{"formula": "Zn3PdCu4", "sg": "Im-3m", "xc": "SOGGA", "electronic density of states near the Fermi level (within about 0.4 eV) [states/eV per atom]": 0.293, "VRH shear modulus G [GPa]": 34.24, "Hill-averaged Young's modulus [GPa]": 95.63, "highest zone-center phonon frequency of the computed cell [cm^-1]": 263.5, "Voigt-Reuss-Hill Poisson ratio ν_VRH": 0.397}
{"formula": "orthorhombic Ni4CuAgAl2", "sg": "Cmmm", "xc": "HISS", "electronic density of states near the Fermi level (within about 0.4 eV) [states/eV per atom]": 0.241, "highest zone-center phonon frequency of the computed cell [cm^-1]": 321.7, "ΔE_mix vs. I4/mmm Ni2CuAl and I4/mmm Ni2AgAl [meV per atom]": 10.48}
{"formula": "orthorhombic ordered ZrTiSi0.5Ge0.5", "sg": "Imma", "xc": "DFT (r2SCAN)", "electronic density of states near the Fermi level (within about 0.4 eV) [states/eV per atom]": 0.774, "highest zone-center phonon frequency of the computed cell [cm^-1]": 350.1, "ΔE_mix vs. P4/nmm ZrTiSi and P4/nmm ZrTiGe [meV per atom]": 0.356}
{"formula": "MnGa4", "sg": "Im-3m", "xc": "WC", "electronic density of states near the Fermi level (within about 0.4 eV) [states/eV per atom]": 0.407, "largest on-site spin moment [μB]": 1.089, "measured": "ordered moment 0.8 μB (for Mn, at 1.5 K, by neutron powder diffraction, on a polycrystal)"}
{"formula": "tetragonal Nb2Co5Rh", "sg": "I4/mmm", "xc": "DFT (PBEsol)", "electronic density of states near the Fermi level (within about 0.4 eV) [states/eV per atom]": 1.018, "VRH shear modulus G [GPa]": 147.9, "Hill-averaged Young's modulus [GPa]": 374.0, "highest zone-center phonon frequency of the computed cell [cm^-1]": 288.1, "ΔE_mix vs. Pm-3m NbRh3 and Pm-3m NbCo3 [meV per atom]": 25.09, "Voigt-Reuss-Hill Poisson ratio ν_VRH": 0.264}
{"formula": "La5YAu4Ag2", "sg": "I4mm", "xc": "DFT (PBEsol)", "electronic density of states near the Fermi level (within about 0.4 eV) [states/eV per atom]": 0.931}
{"formula": "Si6GeCSn4", "sg": "C2", "case": "-1.2% biaxial strain in the (001) plane", "xc": "DFT (r2SCAN)", "electronic density of states near the Fermi level (within about 0.4 eV) [states/eV per atom]": 0.102, "strain energy Es [meV per atom]": 2.850, "average of the two in-plane principal stresses (tension taken as positive) [GPa]": -1.693}
{"formula": "monoclinic La3PSe2", "sg": "C2/m", "xc": "r²SCAN+D4", "electronic density of states near the Fermi level (within about 0.4 eV) [states/eV per atom]": 0.463}
{"formula": "monoclinic Na3EuBi2S6", "sg": "C2/m", "xc": "DFT (r2SCAN)", "electronic density of states near the Fermi level (within about 0.4 eV) [states/eV per atom]": 0.395, "spin polarization near the Fermi level [%]": 48.02, "largest on-site spin moment [μB]": 6.388}
{"formula": "cubic PtSn", "sg": "P213", "case": "using the RhSn cell parameters", "xc": "DFT (r2SCAN)", "electronic density of states near the Fermi level (within about 0.4 eV) [states/eV per atom]": 0.316}
{"formula": "rhombohedral ordered Cd0.75Hg0.25SbAs", "sg": "R3m", "case": "+4.5% isotropic strain within the (0001) plane", "xc": "DFT (PBEsol)", "electronic density of states near the Fermi level (within about 0.4 eV) [states/eV per atom]": 0.403, "average of the two in-plane principal stresses (tension taken as positive) [GPa]": 2.849}
{"formula": "trigonal Hf3V3C2N4", "sg": "P3m1", "case": "using the Ti3V3C2N4 cell parameters", "xc": "hybrid DFT (HSE06)", "electronic density of states near the Fermi level (within about 0.4 eV) [states/eV per atom]": 0.292}